At the LDA level, PbTiO3 (lead titanium oxide) (P4mm, tetragonal) shows an a-axis length of 3.865 Å, a c-axis lattice parameter of 4.032 Å, a crystal density of 8.355 g cm⁻³, an average nearest-neighbour interatomic distance of 2.001 Å, a shortest Pb nearest-neighbour distance of 2.516 Å and a maximum distance from Pb to its first-shell neighbors of 2.756 Å. As measured, it has a = 3.902, c = 4.147 Å (tetragonal) and a density of 7.9 g/cm³ (single crystal).
According to LDA, Cd4HgSe5 (Cm) (remark: doubtful: it includes the strain energy of another functional's geometry) has an E_form of -0.45 eV atom⁻¹.
According to PBEsol, Cu2ZrBi2 (P-3m1, trigonal) has an atomic volume of 22.8 Å3/atom.
At the r2SCAN+D4 level, Bi2OSI2 (P-4m2, tetragonal) shows an atomic volume of 27.6 Å3/atom.
According to PBEsol, SrZrPd2Bi2 (R3m) (-1% uniaxial strain along [1-100]) has an energy relative to the unstrained structure of 0.749 meV atom⁻¹ and a uniaxial stress (tension positive) of -0.894 GPa.
According to HSE06@PBE, GaAlN2 (P3m1, trigonal) (under biaxial strain of -0.75% in the (11-20) plane) has a calculated direct band gap of 4.059 eV.
At the r2SCAN+rVV10 level, Bi5Sb3Se12 (Pm, monoclinic) (+3.6% shear deformation between [100] and [010]) shows an average electron effective mass of 0.35 mₑ.
At the PBE level, TaVN2 (P3m1, trigonal) (under biaxial strain of -2% in the (0001) plane) shows an a-axis length of 3.033 Å, a c-axis lattice parameter of 5.856 Å, a crystal density of 9.255 g cm⁻³, an average nearest-neighbour interatomic distance of 1.903 Å, a shortest Ta nearest-neighbour distance of 2.012 Å and a maximum distance from Ta to its first-shell neighbors of 2.122 Å.
According to PBEsol, Ga7AlP8 (P-4m2, tetragonal) (under biaxial strain of +1.2% in the (001) plane) has an orientationally averaged effective hole mass (harmonic average) of 0.219 mₑ, an energy relative to the unstrained structure of 2.455 meV atom⁻¹ and a mean in-plane stress σ_∥ (positive = tensile) of 1.604 GPa.
At the optB88-vdW level, Sn2GeSeTe2 (P-3m1) shows a lowest zone-center optical phonon frequency (negative if imaginary) of -67.25 cm⁻¹.
At the GFN1-xTB (tight binding) level, SnGeC12 (R3m, rhombohedral) (remark: without LO-TO splitting) shows a highest Γ-point phonon frequency of 1235 cm⁻¹.
At the SevenNet-l3i5 (machine-learned potential) level, TeTiO4 (Cmmm) shows a G_VRH of 77.23 GPa and an E_VRH of 199.3 GPa.
At the PBE level, Li2SrNb2O7 (I4/mmm, tetragonal) (under biaxial strain of +1% in the (001) plane) shows an orientationally averaged effective hole mass (harmonic average) of 1.818 mₑ, an energy relative to the unstrained structure of 2.323 meV atom⁻¹ and a mean in-plane stress σ_∥ (positive = tensile) of 3.035 GPa.
At the PBE level, InAl2Sb3 (P3m1, trigonal) (uniaxial strain ε = +1% along [1-100]) shows a calculated direct band gap of 0.381 eV.
According to PBE, IrPt (P4/mmm, tetragonal) (remark: without LO-TO splitting) has a highest Γ-point phonon frequency of 184 cm⁻¹.
At the PBEsol level, cubic BaFeO3 (Pm-3m, cubic) (under biaxial strain of -1% in the (001) plane) shows a total magnetic moment per atom of 0.70 μ_B/atom. Measurements on unstrained BaFeO3 (cubic perovskite, Pm-3m) find a saturation moment per atom of 0.7 μB (powder, in a saturating field, magnetisation).
According to GW (G₀W₀@PBE), Mg2ZnO3 (P-3m1) (-1% uniaxial strain along [0001]) has a calculated VBM–CBM gap of 5.10 eV.
At the PBE0 level, SnPb4SSe4 (I4mm, tetragonal) shows a calculated VBM–CBM gap of 0.96 eV.
At the PBEsol level, Rb4ZrSe4 (P-43m, cubic) (same cell size and shape as Rb4TiSe4) shows a bulk modulus of 21 GPa.
At the PBEsol level, hcp cobalt metal shows an atomic volume of 10.3 Å3/atom. In experiments on it, the volume is 11.08 Å³/atom (diffraction).
At the r²SCAN level, Al2NP (P3m1, trigonal) shows an atomic volume of 14.9 Å3/atom.
At the PET-OMat-S (machine-learned potential) level, Ga2Al2AsSb3 (R3m, rhombohedral) (uniaxial strain ε = -0.75% along [0001]) shows an atomic volume of 28.3 Å3/atom.
According to PET-OMat-S (machine-learned potential), ε-iron monosilicide (P2_13, cubic) has an E_form of -0.51 eV atom⁻¹. In experiments on it, the formation enthalpy is -19 kcal/mol (298 K).
At the LDA level, InGa2AlO6 (R3) shows a calculated VBM–CBM gap of 2.52 eV.
According to rigid-ion Morse (force field), SOD-magnesia (under biaxial strain of -3% in the (001) plane) has an energy relative to the unstrained structure of 15.68 meV atom⁻¹ and a mean in-plane stress σ_∥ (positive = tensile) of -5.731 GPa.
According to PBEsol, W4Mo3 (Fmm2, orthorhombic) (under uniaxial strain of +2% in the [010] direction, other dimensions fixed) has an average nearest-neighbour interatomic distance of 2.723 Å, a shortest W nearest-neighbour distance of 2.721 Å and a maximum distance from W to its first-shell neighbors of 2.760 Å.
According to PBEsol, C (carbon) (Fd-3m, cubic) (under uniaxial strain of +4.5% in the [001] direction, other dimensions fixed) has a lowest zone-center optical phonon frequency (negative if imaginary) of 1225 cm⁻¹, an average electronic part of the relative permittivity of 5.886, an isotropically averaged refractive index n(λ → ∞) of 2.426 and a n_e − n_o of 0.106. When unstrained C (diamond, Fd-3m) is measured, the electronic permittivity is 5.85 (square of refractive index) and the refractive index is 2.42 (visible light). When unstrained C (graphite, P63/mmc) is measured, the size of the birefringence is 0.5 (single crystal).
At the LDA level, SrCaRu2O6 (Imm2, orthorhombic) shows an atomic volume of 11.2 Å3/atom.
According to PBEsol, ScInYGaN4 (P2/m) (-0.8% uniaxial strain along [100]) (remark: doubtful: the gap is so narrow that the bands may be inverted) has an average electron effective mass of 0.07 mₑ.
According to optB88-vdW, hydrophilite (calcium dichloride) has a lowest zone-center optical phonon frequency (negative if imaginary) of 64.79 cm⁻¹.
At the PBE level, Nb3CN2 (Pmmn, orthorhombic) (under biaxial strain of -2% in the (001) plane) shows an a-axis length of 3.076 Å, a unit cell dimension b of 4.340 Å, a c-axis lattice parameter of 9.651 Å, a crystal density of 8.215 g cm⁻³, an average nearest-neighbour interatomic distance of 2.174 Å and a shortest C nearest-neighbour distance of 2.171 Å.
According to PET-OMat-S (machine-learned potential), LiRu3Si2 (P6/mmm) has a bulk modulus of 155 GPa.